Simulation summary

DFT (PBEsol) run on orthorhombic Fe3Co3Pt2 in Pmmm finished: lattice parameter a = 3.613 Å, b lattice parameter = 3.646 Å, unit-cell parameter c = 7.343 Å, mass density = 12.61 g/cc, mean distance to the closest neighbouring atom = 2.548 Å, minimum first-shell coordination distance d_min of Pt = 2.563 Å
DFT (PBE) run on tetragonal Hf2NbTiO8 in P-42m (remark: doubtful: the run may have ended in a false, metastable or unconverged electronic or spin state) finished: magnetization M = 0.00 μ_B/atom
DFT-LDA run on trigonal MgHg2S3 in P3m1 finished: heat of formation = -0.70 eV/atom
HSE06 hybrid DFT run on WMoO6 in Cmmm finished: calculated minimum direct energy gap = 1.196 eV
GFN1-xTB (tight binding) run on B1 InN (remark: without LO-TO splitting) finished: highest optical phonon frequency at Γ = 257 1/cm [experimental value: InN (F-43m): highest zone-centre phonon 457 cm⁻¹ (film, Raman scattering)]
r²SCAN+rVV10 run on GeSi4C4Sn in Imm2 (remark: doubtful: it includes the strain energy of another functional's geometry) finished: heat of formation = 0.04 eV/atom
DFT (PBEsol) run on GaP, -1% (110) biaxial strain finished: average electron effective mass = 0.34 m_0 [experimental value: unstrained GaP (zincblende, F-43m): electron mass 0.35 m_e (X minimum)]
r²SCAN+D3(BJ) run on Ga3N2As in Imm2, +6.75% shear strain between [100] and [010] finished: mean density of states in a window of roughly ±0.2 eV centred on EF = 0.029 states/eV per atom
r2SCAN meta-GGA run on monoclinic Pb3Ti2SnO9 in Cm finished: heat of formation = -2.25 eV/atom
DFT (PBEsol) run on wurtzite InP in P63mc, at 1 gigapascals finished: lowest zone-center optical phonon frequency (negative if imaginary) = 48.79 1/cm
rev-vdW-DF2 run on BiOBr, sheet finished: IP = 7.46 eV
DFT-LDA run on VOCl, sheet, +2.4% biaxial strain in its plane finished: magnetization M = 0.66 μ_B/atom
r²SCAN+rVV10 run on cubic BaTiO3 in Pm-3m finished: cell volume per atom = 12.8 Å^3/atom [experimental value: volume 13.61 Å³/atom (diffraction)]
DFT (PBEsol) run on TaNbO5 in P2/m, +1.5% biaxial strain in the (001) plane finished: cell volume per atom = 14.0 Å^3/atom
DFT (PBEsol) run on cubic SrSnO3 in Pm-3m finished: heat of formation = -2.31 eV/atom
PBE+SOC run on trigonal Ga2AlN3 in P3m1 (remark: doubtful: it includes the strain energy of another functional's geometry) finished: heat of formation = -0.88 eV/atom